DFT results

MnAgCs$_2$F$_6$ (I4/mmm, tetragonal)
functional: r2SCAN+U
formation energy from the elements: -2.65 eV per atom

ZnY$_2$Ca$_2$N$_4$ (I4/mmm, tetragonal)
functional: HSE06 hybrid DFT
calculated band gap: 1.35 eV

M'-LuTaO4 (P2/c)
functional: r2SCAN meta-GGA
atomic volume: 11.9 Å³/atom
observed: volume 11.92 Å³/atom (diffraction)

CuCl$_9$ (R$\bar{3}$, rhombohedral)
functional: DFT (PBE)
atomic volume: 35.9 Å³/atom

Fe2PtGe (F-43m)
functional: r2SCAN meta-GGA
net magnetic moment μ: 1.42 Bohr magnetons per atom

Cu4Fe3O12 (Im-3)
functional: r2SCAN+U
maximum local moment m$_{max}$: 3.30 μB
J$_s$: 0.00 T
energetic preference for ferromagnetism over the lowest-lying alternative ordering: -34 meV per magnetic atom

Cr$_3$Li$_4$F$_{12}$ (C2, monoclinic)
functional: r2SCAN+U
atomic volume: 10.2 Å³/atom

RbCuHfS3 (Cmcm)
functional: r2SCAN+rVV10
atomic volume: 21.9 Å³/atom